Computed values

Q: What does r²SCAN give for CaAgAs (calcium silver arsenide) (Pnma)?
A: The lattice thermal conductivity along the a axis at 300 K from the Boltzmann transport equation with r2SCAN is 1.00 W/m·K, the κ$_{ph}$(300 K) parallel to b from the Peierls–Boltzmann equation at the r²SCAN level is 1.34 W/m·K, the r2SCAN BTE lattice thermal conductivity along c at 300 K is 1.04 W/m·K, the phonon mean free path at which the normalized cumulative κ$_{L}$ reaches 0.5 (BTE with r2SCAN, T = 300 K) is 28.9 nm, the directionally averaged lattice thermal conductivity κ$_{l}$ at 300 K for a monoisotopic composition (Peierls–Boltzmann equation, r2SCAN) is 1.13 W/m·K and the four-phonon scattering rate of heat-carrying phonons normalized to their total rate at 300 K (Boltzmann equation, r2SCAN functional) is 12.0 %.

When SrO (Fm-3m) is measured, the thermal conductivity is 12 W/(m K) (300 K) and the thermal conductivity is 10 W/(m K) (300 K).
Q: What does r²SCAN give for B1 SrO?
A: The lattice thermal conductivity along the a axis at 300 K from the Boltzmann transport equation with r2SCAN is 13.41 W/m·K, the κ$_{ph}$(300 K) parallel to b from the Peierls–Boltzmann equation at the r²SCAN level is 13.41 W/m·K, the r2SCAN BTE lattice thermal conductivity along c at 300 K is 13.41 W/m·K, the phonon mean free path at which the normalized cumulative κ$_{L}$ reaches 0.5 (BTE with r2SCAN, T = 300 K) is 100.4 nm, the directionally averaged lattice thermal conductivity κ$_{l}$ at 300 K for a monoisotopic composition (Peierls–Boltzmann equation, r2SCAN) is 13.46 W/m·K and the four-phonon scattering rate of heat-carrying phonons normalized to their total rate at 300 K (Boltzmann equation, r2SCAN functional) is 12.0 %.